Computed values

Within HSE06, the (110) tetragonal Co3CuAl4 surface [P4/mmm] (10.0 Å slab) is found to have a work function of 4.74 eV.
the (100) tetragonal Ca2Ag surface [I4/mmm] (7.3 Å slab) was studied in PBEsol, where its surface energy equals 0.78 J/m2.
A neutral Rh vacancy defect in rhombohedral La3Rh2 [R-3] (supercell of 30 atoms) was studied in BEEF-vdW, where its density of states within about 0.4 eV of the Fermi level equals 0.908 states/eV per atom.
K substituting for Bi in rhombohedral double perovskite Ba2BiTaO6 (sublattice concentration 1/4) was studied in r²SCAN, where its lattice constant a equals 6.077 Å, its lattice constant c equals 14.79 Å, its mean distance from the doped site to its 6 nearest neighbours equals 2.469 Å and its change in volume per atom equals -0.528 %.
Within AM05, trigonal Y5As3 [P-31m] is found to have a density of states within about 0.4 eV of the Fermi level of 0.727 states/eV per atom.
Within r²SCAN, monoclinic Ge2Si [C2] is found to have an energy of formation of 0.20 eV/atom.
the (001) perovskite InCrO3 surface (10.3 Å slab) was studied in LDA+U (remark: not the ground state), where its electron affinity equals 4.68 eV.
Within r²SCAN, MgBi4O8 [P1] is found to have a lattice constant a of 5.780 Å, a lattice constant b of 6.018 Å and a lattice constant c of 6.915 Å.
the (100) tetragonal MgLaPd2Al surface [P4/nmm] (6.4 Å slab) was studied in r²SCAN, where its surface energy equals 1.13 J/m2.
ilmenite-type magnesium metagermanate [R-3] was studied in SCAN, where its calculated smallest direct gap equals 4.959 eV. As measured, MgGeO3 (Pbca) has an optical gap of 5.68 eV (polycrystal, 295 K, diffuse reflectance).
RhPt3Pd3 [R-3] was studied in SevenNet-0 (machine-learned potential), where its bulk modulus equals 200 GPa.
Within r²SCAN, the (100) surface of InAl4P5 [I-4] (8.8 Å film) is found to have an ionization energy of 5.80 eV.
Within PET-OMat-S (machine-learned potential), a neutral Cu antisite on the Mn site in MnCu2Al Heusler alloy [Fm-3m] (32-atom host supercell, chemical potentials taken from the elemental phases) is found to have a defect formation energy of 0.11 eV.
ScRu2P2 [I4/mmm] was studied in PBEsol, where its density of states within about 0.2 eV of the Fermi level equals 0.391 states/eV per atom, its shear modulus (Hill average) equals 99.05 GPa, its Young's modulus (Hill average) equals 255.6 GPa, its elastic constant C11 equals 353.1 GPa, its elastic constant C12 equals 145.3 GPa and its elastic constant C13 equals 122.2 GPa.
Within HSE06, a neutral O vacancy defect (next to 2 Mg and 2 Zn) in monoclinic Mg2CdZn2O5 [C2] (30-atom host supercell, chemical potentials taken from the elemental phases) (remark: doubtful: it includes the strain energy of another functional's geometry) is found to have a defect formation energy of 4.94 eV.
The (110) surface of MoCo3Al2 [P4/mmm] (3.9 Å film) was studied in PBEsol+SOC, where its surface energy equals 2.68 J/m2.
Fe substituting for Cu (next to 6 Ag and 6 Cu) in tetragonal Ag2Cu3 [P4_2/m] (sublattice concentration 1/18) was studied in LDA (remark: doubtful: it includes the strain energy of another functional's geometry), where its substitution energy equals 1.04 eV.
Within HSE06, N substituting for O (site 1 of 7) in monoclinic lithium chromium diphosphate [P2_1] (sublattice concentration 1/28) (remark: doubtful) is found to have a calculated widest gap near the Fermi level of 2.460 eV.
Within r²SCAN+SOC, the (10-11) rhombohedral Nb3W2Mo2 surface [R-3m] (3.8 Å slab) is found to have a work function of 4.07 eV.
Within r²SCAN+SOC, As substituting for Sb (8-fold site) in triclinic NaInSb [P1] (sublattice concentration 1/12) (remark: doubtful: it includes the strain energy of another functional's geometry) is found to have a substitution energy of -0.20 eV.
the (110) orthorhombic YLuS3 surface [Cmcm] (14.3 Å slab) was studied in r²SCAN+rVV10, where its ionization energy equals 5.57 eV.
Within HSE06, tetragonal Mg2Sc3Hf [P4/mmm] is found to have an elastic constant C33 of 74.92 GPa, an elastic constant C44 of 63.99 GPa, a longitudinal speed of sound in a polycrystal of 5.089 km/s, a transverse speed of sound in a polycrystal of 3.024 km/s and an elastic Debye temperature of 347.7 K.
NaPSe3 [C2/m] was studied in SevenNet-l3i5+D3(BJ) (machine-learned potential) (remark: doubtful: it relaxed to a cell whose proportions differ from the given one's by over 8%), where its lowest optical phonon at the zone centre (negative if imaginary) equals 16.03 cm⁻¹.
A neutral Cl vacancy defect in cubic CuH3NCl [I2_13] (48-atom host supercell, chemical potentials taken from the elemental phases) was studied in r²SCAN+D3(BJ)-ATM, where its defect formation energy equals 4.26 eV.
Within HSE06, Ge substituting for V (site 1 of 2) in BaV2O6 [C222] (1 in 6) is found to have a lattice constant a of 8.429 Å, a lattice constant b of 12.77 Å, a lattice constant c of 8.025 Å, a mean distance from the doped site to its 4 nearest neighbours of 1.745 Å and a change in volume per atom of 0.550 %.
The (100) surface of RhPt3 [I4/mmm] (9.7 Å film) was studied in WC, where its density of states within about 0.2 eV of the Fermi level equals 1.881 states/eV per atom.
Within HLE16, orthorhombic MgZn4Se4Te [Imm2] (remark: doubtful) is found to have a hole mass (harmonic mean over directions) of 0.589 m_e.
The (110) surface of AgInSn2 [P4/mmm] (7.0 Å film) was studied in HSE06 (remark: doubtful), where its work function equals 4.25 eV.
the (11-20) trigonal CsMnInCl6 surface [P312] (9.8 Å slab) was studied in vdW-DF2, where its largest spin moment on one atom equals 4.422 μB.
Within r²SCAN, Nb substituting for Mo in orthorhombic molybdenum diphosphide [Cmc2_1] (sublattice concentration 1/12) is found to have a density of states within about 0.4 eV of the Fermi level of 0.195 states/eV per atom.
Within LDA, a (001) surface slab of BiF2Cl (approximately 14 Å thick, indexed in the unit cell of the ordered structure) is found to have an electron affinity of 5.01 eV.
Pb substituting for In (site 2 of 3) in orthorhombic Cu4In3Sn [Pmm2] (sublattice concentration 1/12) was studied in PBEsol, where its density of states within about 0.4 eV of the Fermi level equals 0.317 states/eV per atom.